| Crystal | Symmetry | Case | Functional | Remark | Result | expt. |
|---|---|---|---|---|---|---|
| WPd3Au | Cm | - | DFT-r2SCAN | - | near-Fermi-level density of states (DOS, window half-width ≈ 0.4 eV) 0.444 states/eV per atom; enthalpy of mixing ΔH_mix from the I4/m end members WPd4 and WAu4 -87.58 meV atom⁻¹ | - |
| NaH3O2 | Pbca, orthorhombic | 2D sheet, thickness 1 layer | HSE06+D3 | - | geometric thickness (center to center of the outermost atoms) 5.080 Å; a-axis length 5.851 Å; b 6.179 Å | - |
| calcium zirconium iron silicide (CaZrFe4Si4) | P4/mmm, tetragonal | - | SOGGA11 | - | near-Fermi-level density of states (DOS, window half-width ≈ 0.4 eV) 0.986 states/eV per atom; maximum site-projected spin moment 0.001 μ_B | - |
| Ir2Cu3Al3 | P3m1 | (11-20) surface, 10.4 Å film | DFT-HSE06 | - | workfunction 4.7 eV | - |
| lanthanum ruthenium boride (LaRu2B2) | - | slab model of the (010) surface, t ≈ 9 Å, outermost La atoms replaced with Y | HISS | - | near-Fermi-level density of states (DOS, window half-width ≈ 0.2 eV) 0.302 states/eV per atom | - |
| Ta6V7 intermetallic | R-3m, rhombohedral | - | DFT-r2SCAN | - | formation enthalpy -0.1 eV/atom | - |
| TlSe-type In0.5Ga0.5Te | I4/mcm, tetragonal | Ge_Te center, 1 out of 16 | AM05 | doubtful: it includes the strain energy of another functional's geometry | ΔE_sub 1.6 eV | - |
| Ag2ZnSiS4 | Pmn21 | (110) surface, 10.0 Å film | DFT-HSE06 | - | theoretical electronic band gap 3.1 eV | bulk Ag2ZnSiS4 (Pc): optical gap 3.28 eV (at an unstated temperature, by diffuse reflectance spectroscopy) |
| barium rhodium gallium arsenide (BaRh2GaAs) | I4mm, tetragonal | (100) face, thickness t = 8.4 Å | DFT-r2SCAN | - | surface energy σ 1.1 J m⁻² | - |
| cadmium(II) telluride | Pbca, orthorhombic | (010) face, thickness t = 4.6 Å | DFT-r2SCAN | - | ionization potential (IP) 5.9 eV | CdTe (F-43m): ionisation energy 5.8 eV |
| MgHfZn intermetallic | P4/nmm, tetragonal | (100) face, thickness t = 9.6 Å | DFT-HSE06 | - | theoretical electronic band gap 0.0 eV | - |
| Ag4In intermetallic | R-3m, rhombohedral | (0001) face, thickness t = 11.7 Å | DFT (LDA) | - | workfunction 4.9 eV | - |